Computed values

When CdS2SeZn2 (Cc) is calculated with Stillinger-Weber (force field), the Γ-point frequency of the computational cell's topmost phonon branch is 450.1 cm-1 and the E_mix (ref. CdZn2Se3 and CdZn2S3, both Cc) is 8.572 meV/atom. When BiTi2 (I4/mmm) (+3% equibiaxial strain in (100)) is calculated with HSE06 hybrid DFT, the D(E) averaged from about 0.2 eV below to about 0.2 eV above E_F is 0.582 states/eV per atom, the strain energy is 11.60 meV/atom and the direction-averaged in-plane stress σ_ip (positive for tension) is 3.847 GPa. When Ga2STe4 (C2/m) is calculated with rVV10, the cell volume per atom is 30.6 A^3/atom. When CNNbTa (P-3m1) is calculated with DFT (PBEsol), the lowest Γ-point phonon frequency excluding acoustic modes (imaginary reported as negative) is 90.12 cm-1, the phonon-induced electrical resistivity parallel to the basal plane at 300 K is 34.51 uOhm cm, the e-ph resistivity at 300 K (I ∥ c) is 77.72 uOhm cm, the e-ph coupling constant is 0.661 and the electronic mean free path ℓ at 300 K is 3.026 nm. When Pb2SnSeTe2 (Cm) is calculated with PET-OMat-S (machine-learned potential), the cell volume per atom is 32.9 A^3/atom. When monoclinic wolframite NbO4Sc (+2% [001] uniaxial strain, lateral dimensions fixed) is calculated with AK13, the computed band gap is 3.68 eV. Experimentally, NbO4Sc (P2/c) has an optical gap of 4.8 eV (from a fit with excitons, not a Tauc plot, at room temperature, by diffuse reflectance, on a powder). We ran DFT-LDA on BrNTh (P4/nmm) ((001) plane strained biaxially by -1.5%, remaining dimensions unchanged) (remark: doubtful: it relaxed to a cell whose proportions differ from the given one's by over 8%; without LO-TO splitting) and found that its highest Γ-point phonon frequency is 575 cm-1. When BeAgAuGeO4 (I-4) is calculated with r2SCAN meta-GGA, the E_form is -1.30 eV atom⁻¹. When NbPd2Ta (P4/mmm) is calculated with r2SCAN+D3(BJ)-ATM+SOC, the cell volume per atom is 15.9 A^3/atom. When Ag2InSb2Sn (R3m) (-1.5% strain applied along the [0001] axis) is calculated with AM05, the D(E) averaged from about 0.2 eV below to about 0.2 eV above E_F is 0.393 states/eV per atom. When WFe5 (P-62m) is calculated with HSE06 hybrid DFT, the bulk elastic modulus is 331 GPa. When Pt3W2 (I4/mmm) is calculated with DFT-LDA, the computed band gap is 0.00 eV. When BaCu2S4Si (I-42m) (cell parameters taken from SrCu2SiS4) is calculated with PBEsol+D3(BJ), the computed band gap is 0.86 eV. We ran r2SCAN meta-GGA on Cl6LiNa2Rh (R3) (-0.8% strain applied along the [0001] axis) and found that its computed band gap is 2.31 eV. When AuCuRb2Se2 (C2/m) (-2% strain applied along the [001] axis) is calculated with HISS, the computed E_g (direct) is 2.610 eV. We ran SevenNet-l3i5 (machine-learned potential) on Cu2GeLa2Sn (P-6m2) and found that its bulk elastic modulus is 64 GPa. When H2LiO3PS (Cm) is calculated with r2SCAN50, the computed band gap is 8.68 eV. When Ga5P3Sb2 (R3m) (+2% equibiaxial strain in (11-20)) is calculated with HISS, the computed band gap is 0.39 eV. We ran r2SCAN meta-GGA on In2N4SnZn (Pm) (remark: without LO-TO splitting) and found that its highest Γ-point phonon frequency is 625 cm-1. We ran DFT-LDA on Sn2Sb2Te5 (P-3m1) and found that its computed band gap is 0.00 eV. When WC-type MoP (+1% equibiaxial strain in (0001)) is calculated with r2SCAN meta-GGA, the D(E) averaged from about 0.2 eV below to about 0.2 eV above E_F is 0.403 states/eV per atom, the average electron speed at the Fermi level is 6.027 10⁵ m/s, the direction-averaged Drude plasma frequency is 5.378 eV, the unscreened plasma energy in the basal plane is 5.111 eV, the intraband plasma energy for polarisation parallel to the c axis is 5.877 eV and the directionally averaged resistivity–mean free path product is 11.51 10⁻¹⁶ Ω m². When MgScTa (P3m1) is calculated with DFT (PBEsol), the D(E) averaged from about 0.2 eV below to about 0.2 eV above E_F is 0.638 states/eV per atom, the average electron speed at the Fermi level is 2.877 10⁵ m/s, the shear modulus (VRH average) is 38.77 GPa, the isotropic Young's modulus in the Voigt–Reuss–Hill (VRH) scheme is 100.6 GPa, the single-crystal elastic constant C11 is 155.6 GPa and the single-crystal elastic constant C12 is 66.43 GPa. We ran r2SCAN meta-GGA on Nb4InC2Te (P-6m2) and found that its density is 8.260 g/cm3, its mean nearest-neighbor separation is 2.401 Å, its lattice parameter along the a axis is 3.300 Å, its unit-cell parameter c is 13.60 Å and its average nearest-neighbor distance at the 6-coordinate Te site is 2.890 Å. We ran r2SCAN meta-GGA on B2 CoHf (Pm-3m) and found that its cell volume per atom is 15.9 A^3/atom. Measurements on CoHf (Pm-3m) find a volume of 15.84 Å³/atom (diffraction). When BCo2NiY (P4/mmm) is calculated with PET-OMat-S (machine-learned potential), the single-crystal elastic constant C44 is 35.81 GPa, the Voigt-Reuss-Hill Poisson ratio ν_VRH is 0.318, the longitudinal wave velocity of the polycrystalline aggregate is 5.756 km s⁻¹, the aggregate shear-wave velocity V_S is 2.975 km s⁻¹ and the Debye temperature from elastic constants is 427.8 K. When Mg2RuSn (P6_3/mmc) is calculated with MACE-MPA-0 (machine-learned potential), the lowest Γ-point phonon frequency excluding acoustic modes (imaginary reported as negative) is 65.90 cm-1. We ran AM05 on Be2LiNaSb2 (P-3m1) (+3.6% strain applied along the [11-20] axis) (remark: without LO-TO splitting) and found that its highest Γ-point phonon frequency is 463 cm-1. We ran TASK on KNa2TlBrCl3 (Pm) (+3% biaxial strain in the (001) plane, other dimensions held) and found that its computed band gap is 5.57 eV. We ran BLYP on MgMoAu2 (P4/mmm) (on the lattice of MgMoIr2) and found that its D(E) averaged from about 0.2 eV below to about 0.2 eV above E_F is 0.428 states/eV per atom and its average electron speed at the Fermi level is 5.620 10⁵ m/s. When CMgN2 (R-3m) (under an applied pressure of 12 GPa) is calculated with GLLB-SC (remark: doubtful: the differences between the cells may be largely numerical noise or rounding), the hole effective mass m_h* harmonically averaged over directions is 1.039 m₀. We ran SevenNet-l3i5 (machine-learned potential) on HgPbSeTe (Cm) and found that its E_form is -0.26 eV atom⁻¹. We ran r2SCAN meta-GGA on Bi5O12SbW (P1) (+4.5% equibiaxial strain in (010)) (remark: doubtful: two programs disagree under PBEsol) and found that its longest Bi bond length in the first coordination shell is 3.156 Å.